Computed values

1. BiSbS3, sheet: HSE06 hybrid DFT calculated Eg^dir 1.687 eV
2. cubic double perovskite Cs2NaBiI6, +0.75% (111) biaxial strain: revPBE+D3(BJ) calculated Eg^dir 2.272 eV
3. TaNbO5 in Pm: HSEsol calculated Eg^dir 4.160 eV
4. Si5Ge3 in P-43m, -2.25% [110] uniaxial strain, lateral dimensions fixed: GW (G0W0 from PBEsol) calculated Eg^dir 0.663 eV
5. WSSe in P-3m1, +2.4% axial strain in the [1-100] direction: r²SCAN+rVV10 calculated Eg^dir 1.702 eV [experiment: WSSe (alloy, P63/mmc): optical gap = 1.77 eV (1 layer, micro-photoluminescence peak)]
6. MgScAlO4 in R3m, using the CdScAlO4 cell parameters: mBJ calculated Eg^dir 4.467 eV
7. B6P in R-3m: DFT (PBE) calculated Eg^dir 2.506 eV
8. CdZnO2 in P3m1, -1% (0001) biaxial strain: HSE06 hybrid DFT calculated Eg^dir 0.889 eV
9. Y3NbO7 in Cmcm: DFT (PBE) calculated Eg^dir 2.997 eV
10. HfS3, nanosheet, under an in-plane biaxial strain of +0.8%: DFT (PBE) calculated Eg^dir 1.250 eV
11. Mg3ZnO4 in Pm-3m: HSE06@PBE calculated Eg^dir 4.865 eV
12. Sn3GeSi2N8 in Imm2, applied [001]–[010] shear of +2.25%: HSE06@PBE calculated Eg^dir 2.026 eV
13. Cd3HgTe4 in Cm: HSE06 hybrid DFT calculated Eg^dir 0.832 eV [experiment: Cd0.75Hg0.25Te (alloy, F-43m): optical gap = 1.15 eV (film, electrodeposited as x = 0.72, annealed at 300 C with Hg loss, optical absorption)]
14. Sc2LuAlO6 in P-6m2, at 6 GPa: optB88-vdW calculated Eg^dir 3.575 eV
15. Ba2HgGa2O6 in R-3m: DFT (PBE) calculated Eg^dir 0.818 eV
16. CdP2 in I4122, +4.5% shear strain between [110] and [001]: PBE0@PBE calculated Eg^dir 2.687 eV [experiment: unstrained CdP2 (P43212): band gap = 2.02 eV (single crystal, 293 K)]
17. Li4SrSe2Br2 in P4/mmm: PBE+D3(BJ) calculated Eg^dir 2.660 eV
18. low-cristobalite GaPO4, -0.8% axial strain in the [010] direction: B3LYP calculated Eg^dir 6.763 eV [experiment: unstrained GaPO4 (P3121): band gap = 7.1 eV]
19. defect chalcopyrite ZnIn2Te4, -1.6% (001) biaxial strain: DFT (PBE) calculated Eg^dir 0.808 eV [experiment: unstrained ZnIn2Te4 (I-4): smallest direct gap = 1.87 eV (reflectivity)]
20. InB3Al2N6 in P3m1: HSE06 hybrid DFT calculated Eg^dir 1.804 eV
21. hexagonal WO3 in P6/mmm: GW (G0W0 from PBE) calculated Eg^dir 1.842 eV [experiment: WO3 (P21/c): smallest direct gap = 3.5 eV (direct optical gap, photoelectrochemical)]
22. Ba2TiSnO6 in P4/mmm: HSE06 hybrid DFT calculated Eg^dir 3.278 eV
23. AlInGa2As4 in P-4m2, -2.25% uniaxial strain along [110]: HSE06@PBE calculated Eg^dir 1.038 eV
24. Na3CuI4 in R-3m: PBEsol+U calculated Eg^dir 2.836 eV